We ran r²SCAN+SOC on LaSc<sub>2</sub>Al<sub>3</sub> (P4/mmm, tetragonal) and found that its average volume per atom is 22 Å³ per atom.

When HfV<sub>3</sub>N<sub>4</sub> (Pm-3m, cubic) is calculated with r2SCAN, the average volume per atom is 10 Å³ per atom.

When Cu<sub>3</sub>Ge (Pm-3m, cubic) is calculated with r2SCAN, the average volume per atom is 12 Å³ per atom.

When GaAl<sub>3</sub>InBP<sub>6</sub> (Cm, monoclinic) is calculated with GFN1-xTB (tight binding), the average volume per atom is 21 Å³ per atom.

When MgCN<sub>2</sub> (I-42d, tetragonal) is calculated with HSE06, the average volume per atom is 14 Å³ per atom.

We ran rVV10 on ZnAl<sub>2</sub>SiAs<sub>4</sub> (I-42m, tetragonal) and found that its average volume per atom is 23 Å³ per atom.

When CsCaHCl<sub>2</sub> (P4/mmm, tetragonal) is calculated with MS0, the average volume per atom is 28 Å³ per atom.

We ran MACE-MPA-0 (machine-learned potential) on B<sub>2</sub>CSe (I-42d, tetragonal) and found that its average volume per atom is 10 Å³ per atom.

When KGaSe<sub>2</sub> (C2/c, monoclinic) is calculated with PET-OMat-S (machine-learned potential), the average volume per atom is 32 Å³ per atom.

We ran PET-OMat-S (machine-learned potential) on RhPdAs (P4/nmm, tetragonal) and found that its average volume per atom is 16 Å³ per atom.

We ran r2SCAN on L12 ScRh<sub>3</sub> and found that its average volume per atom is 15 Å³ per atom. Experimentally, it has a volume of 14.93 Å³/atom (diffraction).

When BaSrBi (P4/nmm, tetragonal) is calculated with vdW-DF2, the average volume per atom is 46 Å³ per atom.

When NbZnGa (P4/nmm, tetragonal) is calculated with PBEsol, the average volume per atom is 15 Å³ per atom.

We ran r2SCAN on Cs<sub>2</sub>BiF<sub>6</sub> (P-3m1, trigonal) and found that its average volume per atom is 20 Å³ per atom.

We ran r2SCAN on TaPd (P4/mmm, tetragonal) and found that its average volume per atom is 16 Å³ per atom.

We ran MACE-MPA-0 (machine-learned potential) on TaTi<sub>4</sub>Pt<sub>3</sub> (Cmmm, orthorhombic) (remark: doubtful: it relaxed to a cell whose proportions differ from the given one's by over 8%) and found that its average volume per atom is 16 Å³ per atom.

We ran PET-OMat-S (machine-learned potential) on CrRu<sub>3</sub>Pt<sub>2</sub> (Pm, monoclinic) and found that its average volume per atom is 14 Å³ per atom.

We ran HSE06 on Mg3Au2InGe3 (Cm) and found that its average volume per atom is 20 Å³ per atom.

We ran HSE06 on Sc3HfTiN4 (C2/m) and found that its average volume per atom is 12 Å³ per atom.

We ran PET-OMAD-S (machine-learned potential) on LaRu<sub>2</sub>B<sub>2</sub> (Fddd, orthorhombic) and found that its average volume per atom is 15 Å³ per atom.

When CaCuAuSiSe<sub>4</sub> (C2, monoclinic) is calculated with PET-OMat-S+D3(BJ) (machine-learned potential), the average volume per atom is 22 Å³ per atom.

We ran rev-vdW-DF2 on TiSe<sub>3</sub> (P2<sub>1</sub>/m, monoclinic) and found that its average volume per atom is 21 Å³ per atom.

When Ag<sub>2</sub>BrCl<sub>3</sub> (Pm, monoclinic) is calculated with rVV10, the average volume per atom is 25 Å³ per atom.

When AuAlSe<sub>2</sub> (C2/m, monoclinic) is calculated with HSE06, the average volume per atom is 23 Å³ per atom.

When Sr<sub>3</sub>PdAl<sub>3</sub>Ge<sub>2</sub> (P-62m, hexagonal) is calculated with r2SCAN, the average volume per atom is 23 Å³ per atom.

We ran r2SCAN on LaSi (Cmcm) and found that its average volume per atom is 26 Å³ per atom. When LaSi (Pnma) is measured, the volume is 25.16 Å³/atom (diffraction).

We ran r2SCAN on Co<sub>6</sub>Ga<sub>4</sub>SnGe<sub>3</sub> (C2, monoclinic) and found that its average volume per atom is 13 Å³ per atom.

When CsCuCdSe<sub>2</sub> (Cmme, orthorhombic) is calculated with HSE06, the average volume per atom is 31 Å³ per atom.

When eta-AuSn<sub>4</sub> (Ccce, orthorhombic) is calculated with PET-OMAD-S (machine-learned potential), the average volume per atom is 25 Å³ per atom. Experiment gives AuSn4 (Aea2) a volume of 24.84 Å³/atom (diffraction).

We ran PET-OMat-S (machine-learned potential) on HfAu5 (Cmmm) and found that its average volume per atom is 18 Å³ per atom.

When HfZrSn (Pnma, orthorhombic) is calculated with PBEsol, the average volume per atom is 21 Å³ per atom.

We ran PET-OMat-S+D3(BJ) (machine-learned potential) on HgSe (Cm, monoclinic) and found that its average volume per atom is 30 Å³ per atom. Experimentally, HgSe (F-43m) has a volume of 28.15 Å³/atom (diffraction).